Computed values

| crystal | symmetry | functional | volume [Å³ per atom] | lab value |
|---|---|---|---|---|
| SnAgH2F8 | P-1, triclinic | r2SCAN+rVV10 | 11.9 | - |
| Cs2TlHg2F7 | I4/mmm | r2SCAN meta-GGA | 20.6 | - |
| TlRbGeSe3 | C2/m, monoclinic | r2SCAN+rVV10 | 31.2 | - |
| Ba6Bi2P | P21/c | r2SCAN+rVV10 | 46.1 | - |
| Zr2Hf | P-62m, hexagonal | r2SCAN meta-GGA | 23.1 | - |
| Sb2CNH3F14 | P21/m, monoclinic | r2SCAN+rVV10 | 12.2 | - |
| RuK3O5 | P3121, trigonal | r2SCAN meta-GGA | 17.1 | - |
| Sr2EuP2O8 | R-3m, rhombohedral | r2SCAN meta-GGA | 12.8 | - |
| Al5Sc4La | P4/mmm, tetragonal | r2SCAN meta-GGA | 20.7 | - |
| Fe2TaHf | Fm-3m, cubic | r2SCAN meta-GGA | 14.9 | - |
| Hg2VO7P | Cm, monoclinic | r2SCAN meta-GGA | 13.9 | - |
| fcc scandium | - | r2SCAN meta-GGA | 25.5 | volume = 23.41 Å³/atom (diffraction) |
| La8SiAs5 | I-4, tetragonal | r2SCAN+rVV10 | 27.8 | - |
| CoCeRbS3 | Cmcm, orthorhombic | r2SCAN+rVV10 | 25.6 | - |
| C18H12Cl2N2O4 | P-1, triclinic | r2SCAN+rVV10 | 9.8 | volume = 10.39 Å³/atom (293 K, diffraction) |
| NaBiTe2 | R-3m | r2SCAN+rVV10 | 32.3 | - |
| C7H6N4O4 | P-1 | r2SCAN+rVV10 | 9.4 | volume = 10.07 Å³/atom (100 K, diffraction) |
| NpNa2CsO5 | Immm, orthorhombic | r2SCAN meta-GGA | 16.4 | - |
| C4H9NO3 | P212121, orthorhombic | r2SCAN+rVV10 | 7.9 | volume = 8.38 Å³/atom (100 K, diffraction) |
| AgPd6Ti | P4/mmm, tetragonal | r2SCAN meta-GGA | 15.1 | - |
| Sr3Ge2Si2 | Immm | r2SCAN meta-GGA | 26.2 | - |
| GaRhNb | P63/mmc, hexagonal | r2SCAN meta-GGA | 15.1 | - |
| Rh4CrTi5 | P4/mmm, tetragonal | r2SCAN meta-GGA | 14.6 | - |
| vanadyl phosphate | C2/m, monoclinic | r2SCAN+rVV10 | 11.5 | VO(PO4) (Pnma): volume = 11.87 Å³/atom (diffraction) |